- rhombohedral LaAlO3 (R-3c), -3% biaxial strain in the (0001) plane: HSE calculated smallest valence-to-conduction band gap at the same k-point 4.901 eV [observed: unstrained LaAlO3 (perovskite, R-3c): band gap 5.6 eV]
- HgZn₅S₄Te₂ (No. 8): GGA-PBEsol calculated smallest valence-to-conduction band gap at the same k-point 0.510 eV
- zirconium disulphide (ZrS₂) (No. 61): HSE calculated smallest valence-to-conduction band gap at the same k-point 1.853 eV
- MgY₄Se₇ (No. 8): GW (G0W0@PBEsol) calculated smallest valence-to-conduction band gap at the same k-point 2.001 eV
- SrZnO2 (R-3m), at 12 GPa: DD-RSH-CAM calculated smallest valence-to-conduction band gap at the same k-point 6.331 eV [observed: SrZnO2 (Pnma): band gap 3.95 eV (nanostructure, optical absorption edge)]
- CdHg₃Zn₂S₆ (No. 156): GGA-PBEsol calculated smallest valence-to-conduction band gap at the same k-point 0.201 eV
- CaZr₂SeO₈ (No. 65): r²SCAN calculated smallest valence-to-conduction band gap at the same k-point 2.223 eV
- zircon-type scandium orthovanadate: r²SCAN calculated smallest valence-to-conduction band gap at the same k-point 2.992 eV [observed: optical gap 3.49 eV (77 K, lowest band of the luminescence excitation spectrum)]
- zinc monoxide (ZnO) (No. 186): HSE calculated smallest valence-to-conduction band gap at the same k-point 2.438 eV [observed: ZnO (wurtzite, P63mc): band gap 3.4 eV (300 K)]
- SiSn (P-6m2): SCAN0 (remark: doubtful: the cell may not be fully relaxed) calculated smallest valence-to-conduction band gap at the same k-point 1.478 eV
- ordered CaSe₀.₅Te₀.₅ (No. 166): HSE calculated smallest valence-to-conduction band gap at the same k-point 3.332 eV
- LaH2I (R-3m): HISS calculated smallest valence-to-conduction band gap at the same k-point 3.840 eV
- Ga2Se3 (I41md), -1.2% biaxial strain in the (001) plane: HSE calculated smallest valence-to-conduction band gap at the same k-point 2.776 eV [observed: unstrained Ga2Se3 (α, sphalerite, F-43m): smallest direct gap 2.1 eV]
- KAgZn3O4 (Cm), +0.8% biaxial strain in the (010) plane: HSE calculated smallest valence-to-conduction band gap at the same k-point 1.712 eV, strain energy 0.862 meV atom⁻¹, avg. in-plane stress (+ = tension) 1.248 GPa
- La₃CuSnSe₇ (No. 173), -4.5% uniaxial strain along [11-20], other dimensions held: r2SCAN+rVV10 calculated smallest valence-to-conduction band gap at the same k-point 1.509 eV
- RbNaMgO₂ (No. 15), at 5 GPa: HSE12 calculated smallest valence-to-conduction band gap at the same k-point 5.174 eV
- chalcopyrite magnesium silicon arsenide, +1.8% shear strain between [001] and [100]: DD-RSH-CAM calculated smallest valence-to-conduction band gap at the same k-point 1.842 eV [observed: unstrained MgSiAs2 (I-42d): band gap 1.83 eV]
- ordered Ge₀.₇₅Si₀.₂₅ (No. 51): HSE calculated smallest valence-to-conduction band gap at the same k-point 1.145 eV
- strontium tellurate (SrTeO₄) (No. 13): HSE calculated smallest valence-to-conduction band gap at the same k-point 3.578 eV
- In₃PAsSb (No. 8): GW (G0W0@HSE06) calculated smallest valence-to-conduction band gap at the same k-point 0.488 eV
- Al7NP6 (I-4m2): evGW0@r2SCAN calculated smallest valence-to-conduction band gap at the same k-point 2.469 eV
- BeZnGe2As4 (I-4): revPBE0 calculated smallest valence-to-conduction band gap at the same k-point 2.191 eV
- BeCuP (R-3m): HSE calculated smallest valence-to-conduction band gap at the same k-point 2.233 eV
- anatase-type zirconium(IV) oxide: DD-RSH-CAM calculated smallest valence-to-conduction band gap at the same k-point 7.165 eV [observed: ZrO2 (monoclinic, P21/c): smallest direct gap 5.3 eV (electron energy loss spectroscopy)]
- ZnN₆ (No. 14), -1.5% uniaxial strain along [010]: r2SCAN+D3(BJ) calculated smallest valence-to-conduction band gap at the same k-point 4.269 eV
- Zn₂SnSiAs₄ (No. 121): HISS calculated smallest valence-to-conduction band gap at the same k-point 1.159 eV
- NaSnN (No. 186): r2SCAN+D3(BJ) calculated smallest valence-to-conduction band gap at the same k-point 1.848 eV
- alpha-gallium sesquioxide (No. 167), +1.5% uniaxial strain along [1-100]: HSE calculated smallest valence-to-conduction band gap at the same k-point 4.771 eV [observed: unstrained Ga2O3 (α (corundum), R-3c): smallest direct gap 5.3 eV]
- Al₅C₃N (No. 186), +1% uniaxial strain along [11-20]: HSE calculated smallest valence-to-conduction band gap at the same k-point 2.536 eV
- Cd3Mg2SeTe4 (I-4m2), at 4 GPa: HSE calculated smallest valence-to-conduction band gap at the same k-point 2.174 eV
- Te₂Se (No. 160), at 1 GPa: MN15 calculated smallest valence-to-conduction band gap at the same k-point 1.835 eV
- KRb3Cl4F4 (Amm2): HLE17 calculated smallest valence-to-conduction band gap at the same k-point 3.582 eV